First-principles data

* IrVNbHfO8 (space group Pmmm): DFT-PBE magnetic moment per atom 0.10 μ_B/atom
* Cd3Cu2P10 (space group R3m), uniaxial strain ∥ [1-100]: +1%: DFT-PBE (remark: doubtful) m_e* 0.23 m_0
* TiNiLa2O6 (space group P4/mmm): AM05 (remark: doubtful) magnetic moment per atom 0.01 μ_B/atom
* PbAg6O5 (space group I4mm): MACE-MPA-0 (machine-learned potential) mean atomic volume 16.8 Å3/atom
* TaHfGe2 (space group P4/mmm): TPSS mean atomic volume 18.5 Å3/atom
* AlInCu2O4 (space group P-3m1), (10-10) in-plane biaxial strain of -1%: DFT-PBEsol (remark: without LO-TO splitting) top zone-centre optical mode 768 1/cm
* Zr2La2O7 (space group Fd-3m), uniaxial strain ∥ [111]: -1%: DFT-PBEsol mean atomic volume 14.0 Å3/atom; vs expt.: unstrained Zr2La2O7 (Fd-3m): volume = 14.35 Å³/atom (diffraction)
* Mo2S3Te (space group Imm2), uniaxial strain ∥ [100]: +0.8%: PET-MAD-S 1.6+D3(BJ) (machine-learned potential) mean atomic volume 20.0 Å3/atom
* VTaO5 (space group P2/m), at p = 10 GPa: r2SCAN0 calculated band-gap energy 2.53 eV
* CrPCl (space group P-6m2), at p = 2 GPa: r2SCAN+rVV10 magnetic moment per atom 1.00 μ_B/atom
* SnSiF8, two-dimensional structure: HSEsol electron affinity χ 5.86 eV
* Pb2Cs2Cl3Br3 (space group P-4m2), +3% biaxial (001) strain at constant perpendicular cell length: DFT-HSE06 calculated minimum vertical band gap 2.857 eV; vs expt.: unstrained CsPbBr1.5Cl1.5 (alloy, Pnma): band gap = 2.6 eV (diffuse reflectance)